We ran GW (G₀W₀@PBEsol) on alpha-bismuth(III) oxide (space group No. 14) (biaxially strained by -0.8% in the (001) plane) and found that its calculated band gap is 3.07 eV. As measured, unstrained Bi2O3 (P21/c) has a band gap of 2.8 eV (approximate).

When TiWRhGa (space group No. 44) is calculated with HSE, the calculated band gap is 0.00 eV.

We ran GAM on In3AlSb2Te6 (space group No. 12) (remark: doubtful: it relaxed to a cell whose proportions differ from the given one's by over 8%) and found that its calculated band gap is 0.29 eV.

We ran HSE on Ga2Al2PAs3 (space group No. 42) (+1.5% (001) biaxial strain, out-of-plane dimension fixed) and found that its calculated band gap is 1.89 eV.

We ran revM06 on Cu2ZnGeTe4 (space group I-4) (-1.5% biaxial strain in the (001) plane) (remark: doubtful) and found that its calculated band gap is 2.26 eV.

We ran HSE on Al2NP (space group No. 26) (biaxially strained by -2% in the (010) plane) and found that its calculated band gap is 1.28 eV.

When KTlO2 (space group No. 160) is calculated with DD-RSH-CAM, the calculated band gap is 2.97 eV.

We ran DSH+SOC on ordered In0.4Al0.6N (space group No. 160) and found that its calculated band gap is 2.50 eV.

When BaCdCO3F2 (space group No. 176) is calculated with HSE03, the calculated band gap is 5.22 eV.

When CaRh2 (space group Fd-3m) is calculated with HSE, the calculated band gap is 0.00 eV. In experiments on it, the band gap is 0 eV (a metal, no gap).

When SnGeSi4 (space group P3m1) (at 2 GPa) is calculated with TASK, the calculated band gap is 0.57 eV.

When Ag5H4F (space group No. 166) (lattice fixed to that of Na5H4F) is calculated with r²SCAN, the calculated band gap is 0.78 eV.

When 2H-molybdenum ditelluride (uniaxial strain ∥ [11-20]: -0.5%) is calculated with rev-vdW-DF2, the calculated band gap is 0.65 eV. Measurements on unstrained MoTe2 (2H, P63/mmc) find a band gap of 1.0 eV (indirect, bulk).

When MoPd3 (space group No. 166) (+4.5% shear deformation between [1-100] and [11-20]) is calculated with GGA-PBEsol, the calculated band gap is 0.00 eV.

When cubic perovskite calcium zirconium oxide is calculated with MVS, the calculated band gap is 4.11 eV.

We ran SG4 on PbHg3Te4 (space group No. 215) and found that its calculated band gap is 0.00 eV.